crystal & symmetry & case & method & remark & result & lab value \\
\hline
orthorhombic NiP$_{4}$Pd$_{3}$Zr$_{4}$ & Fmm2 & - & rev-vdW-DF2 & - & formation enthalpy -0.59 eV per atom & - \\
hexagonal Pd$_{2}$Te & P6$_{3}$/mmc & - & PBEsol & - & formation enthalpy -0.24 eV per atom & - \\
tetragonal Fe$_{2}$Ni$_{4}$PdPt & P4/mmm & - & HISS & - & DOS within ~0.2 eV of E$_{F}$ 0.228 states/eV per atom; spin polarization P close to the Fermi level -37.92 %; largest atomic spin magnetic moment 3.541 Bohr magnetons & - \\
InBiS2 & C2/m & at 3 GPa & r2SCAN & - & DOS within ~0.2 eV of E$_{F}$ 0.122 states/eV per atom & - \\
tetragonal AuGaSe$_{4}$Sn & I$\bar{4}$ & - & HSE06 & - & mass density 6.178 g/cm³; avg. NN distance r$_{NN}$ 2.473 angstrom; lattice parameter a 5.830 angstrom; length of lattice vector c 11.09 angstrom; ⟨d$_{NN}$⟩ (Au site, 4-fold coordination) 2.618 angstrom & - \\
Au3Cd2AsO6 & C2/m & - & LDA & - & DOS within ~0.4 eV of E$_{F}$ 0.184 states/eV per atom & - \\
rhombohedral KS$_{2}$Y & R$\bar{3}$m & fixed KLaS$_{2}$ cell & TASK & - & directionally averaged hole effective mass (harmonic mean) 2.464 mₑ & - \\
tetragonal CrNiPPt$_{4}$ & P4/mmm & - & PBEsol & - & formation enthalpy -0.30 eV per atom & - \\
orthorhombic ClN$_{3}$ & Cmc2$_{1}$ & P = 4 GPa & HSE06+D3 & - & mean atomic volume 14.4 A^3/atom & - \\
orthorhombic AlIrMnNi & Pmmm & - & r2SCAN & doubtful: it relaxed to a cell whose proportions differ from the given one's by over 8% & net magnetization 1.18 μB/atom & - \\
orthorhombic ordered Mg$_{0.75}$Hg$_{0.25}$Te$_{0.25}$Se$_{0.75}$ & Ima2 & - & mBEEF & - & computed VBM–CBM gap 1.63 eV & - \\
rhombohedral CoRu$_{3}$Sc$_{2}$ & R$\bar{3}$m & +1% uniaxial deformation along [0001] & PBEsol & - & net magnetization 0.07 μB/atom & - \\
rhombohedral CdGd$_{3}$O & R$\bar{3}$m & -1% uniaxial deformation along [0001] & HISS & - & net magnetization 0.00 μB/atom & - \\
orthorhombic NiO$_{4}$Zn$_{2}$ & Imma & - & PBEsol & - & mean atomic volume 10.1 A^3/atom & - \\
C12H14N4O2 & P21/c & at 3 GPa & r2SCAN+D3(BJ) & - & mean atomic volume 7.6 A^3/atom & C12H14N4O2 (P21/c) at ambient pressure: volume = 9.33 Å³/atom (288 K, diffraction) \\
MgPtNiIn & F-43m & - & WC & - & DOS within ~0.2 eV of E$_{F}$ 0.515 states/eV per atom; average Fermi velocity 6.649 10⁵ m/s & - \\
monoclinic CoCu$_{11}$ & C2/m & - & PBEsol+SOC & - & net magnetization 0.11 μB/atom & - \\
monoclinic As$_{4}$S$_{3}$Se$_{2}$ & C2/c & -3.6% uniaxial deformation along [100] & r2SCAN+D3(BJ) & - & directionally averaged hole effective mass (harmonic mean) 0.384 mₑ; median optical transition energy 3.943 eV; energy difference ΔE with respect to the unstrained lattice 7.185 meV atom⁻¹; uniaxial stress (+ tensile, − compressive) -2.565 GPa & - \\
HgCd5Se3Te3 & Pm & - & HSE06 & - & computed VBM–CBM gap 0.76 eV & - \\
C26H10N4 & P-1 & at 4 GPa & r2SCAN+D3(BJ) & without LO-TO splitting & top zone-centre optical mode 3244 cm⁻¹ & - \\
rhombohedral AuO$_{2}$Sb & R$\bar{3}$m & - & r2SCAN & doubtful & length of lattice vector c 18.29 angstrom; avg. NN distance r$_{NN}$ 2.099 angstrom & - \\
tetragonal Co$_{2}$NiPd & P4/nmm & - & PBEsol+SOC & - & net magnetization 1.09 μB/atom & - \\
tetrataenite (FeNi) & - & - & PBEsol & - & net magnetization 1.57 μB/atom & Fe0.5Ni0.5 (alloy, Fm-3m): saturation moment per atom = 1.56 μB (single crystal, 300 K, disordered, volume magnetization) \\
rhombohedral Cl$_{6}$Na$_{2}$Os & R$\bar{3}$ & (0001) biaxial strain, ε = -1.5% & optPBE-vdW & - & largest atomic spin magnetic moment 1.450 Bohr magnetons; energy difference ΔE with respect to the unstrained lattice 2.118 meV atom⁻¹; average in-plane normal stress (+ tensile, − compressive) -0.708 GPa & - \\
MnRhTe & F-43m & - & LDA & - & net magnetization 1.33 μB/atom & - \\
tetragonal Hf$_{3}$Y$_{4}$ & I4/mmm & - & PBEsol & - & formation enthalpy 0.13 eV per atom & - \\
monoclinic CNNaO & Pm & - & rev-vdW-DF2 & - & median optical transition energy 6.813 eV & - \\
tetragonal CGa$_{2}$Sc$_{4}$ & I4/mmm & - & HSE06 & - & DOS within ~0.2 eV of E$_{F}$ 0.336 states/eV per atom; C$_{11}$ 190.2 GPa; C$_{12}$ 10.51 GPa; C$_{13}$ 52.55 GPa; C$_{33}$ 118.8 GPa; C$_{44}$ -12.46 GPa & - \\
cubic CuO$_{3}$V & Im$\bar{3}$ & (111) biaxial strain, ε = +1.6% & PBEsol & doubtful: two programs disagree under PBEsol & R at 589 nm 27.40 %; Im(ñ) at 589 nm 1.440 & - \\
cubic CoO$_{6}$Sr$_{2}$U & Fm$\bar{3}$m & - & r2SCAN & doubtful & DOS within ~0.2 eV of E$_{F}$ 0.591 states/eV per atom; spin polarization P close to the Fermi level -86.60 % & - \\
LaMnAl6 & P4/mmm & spins alternating (001) planes & PBEsol & - & net magnetization 0.00 μB/atom & - \\
hexagonal Sn$_{2}$Te & P6$_{3}$/mmc & - & TM & doubtful: it relaxed to a cell whose proportions differ from the given one's by over 8% & DOS within ~0.2 eV of E$_{F}$ 0.527 states/eV per atom & - \\